| formula | symmetry | case | measured | functional | remark | ionization potential [eV] |
|---|---|---|---|---|---|---|
| GaInAl₄Se₆ | - | two-dimensional structure | - | r²SCAN | doubtful | 6.07 |
| rock-salt YN | - | (001) surface, 17.2 Å slab | - | PBE | - | 3.24 |
| ZrHfO₄ | #7 | (010) surface, 15.1 Å slab | - | BLYP | - | 6.92 |
| AlCl₃ | #12 | two-dimensional structure, 1 monolayer | - | LDA | - | 8.07 |
| CuPt-ordered In₂AsSb | #160 | (112̄0) surface, 8.9 Å slab | - | PBEsol | - | 4.75 |
| R8 Ge | - | (112̄0) surface, 7.4 Å thick hydrogen-passivated film | - | PBEsol | - | 4.57 |
| Sn2S3Se | Imm2 | (110) surface, 15.7 Å film | - | PW91 | - | 5.72 |
| thortveitite-type Cd2As2O7 | C2/m | (110) surface, 5.5 Å film | - | PBEsol | doubtful: the cell's symmetry or starting geometry may have kept it from a lower structure | 7.50 |
| trigonal Te | - | (0001) surface, 5.9 Å slab | Te (P3121): ionisation energy = 4.9 eV (photoemission threshold) | LDA | - | 5.55 |
| Cu₄OS | #215 | (110) surface, 6.4 Å slab | - | PBEsol | - | 5.27 |
| NbVN2 | P3m1 | (11-20) surface, 6.1 Å film | - | PBEsol | - | 4.26 |
| 9R-ZnS | - | (112̄0) surface, 5.6 Å slab | ZnS (phase not stated): ionisation energy = 7.5 eV (photothreshold) | PBE | - | 6.25 |
| Bi₂Sb₂SeTe₅ | #6 | two-dimensional structure, 1 monolayer | - | LDA | - | 5.34 |
| TiKSe₂ | #160 | (112̄0) surface, 3.7 Å slab | - | LDA | - | 3.57 |
| BN | - | neutral B vacancy in a sheet, under +1.6% of biaxial strain in its plane, 32-atom cell | - | PBEsol | - | 6.03 |
| 2H-SiGe | - | (112̄0) surface, 3.9 Å thick hydrogen-passivated film | - | LDA | - | 5.64 |
| Hf2CoCuGe2 | R3m | (11-20) surface, 4.1 Å film | - | r²SCAN | - | 4.05 |
| BiSnSbSe₄ | - | two-dimensional structure | - | PBE+D3(BJ) | doubtful | 5.56 |
| RbAsF6 | R-3 | (11-20) surface, 11.4 Å film | - | PBEsol+D3(BJ) | - | 9.36 |
| 3R-MoSSe | R3m | sheet, 1 layer | - | HSE06 | doubtful | 5.69 |
| HgTe | - | (110) film, about 7 Å thick, with S for the outermost Te | - | PBEsol | - | 5.64 |
| GeSnO₄ | #65 | (010) surface, 6.6 Å slab | - | PBE | - | 7.68 |
| BiSbSeTe₂ | #160 | two-dimensional structure, number of layers: 3 | - | PBE+D3(BJ) | doubtful | 4.91 |
| CdBe4S3Se2 | R3m | (11-20) surface, 5.4 Å film | - | PBEsol | - | 6.15 |
| BiSbSe₃ | #160 | two-dimensional structure, number of layers: 3 | - | PBE+D3(BJ) | doubtful | 5.34 |
| zinc-blende GaP | #216 | (110) surface, 13.5 Å slab | ionisation energy = 5.95 eV ((110) face) | PBEsol+D3(BJ) | - | 5.31 |
| GaInSTe | #31 | (100) surface, 6.1 Å slab | - | PBEsol | - | 5.11 |
| ZnMgO₂ | #166 | (112̄0) surface, 4.6 Å slab | - | PBE0@PBE | - | 6.12 |
| W₄SeS₇ | #160 | two-dimensional structure, number of layers: 2 | - | r²SCAN | doubtful | 5.52 |
| In₂PBr | #31 | two-dimensional structure, number of layers: 2 | - | PBE+D3(BJ) | doubtful: the k-points may have missed a band edge, or a crossing of bands | 5.66 |
| tetragonal ZrO₂ | - | (100) surface, 3.6 Å slab | - | PBEsol | - | 6.28 |
| ScYN₂ | #129 | (100) surface, 8.4 Å slab | - | PBE | - | 2.79 |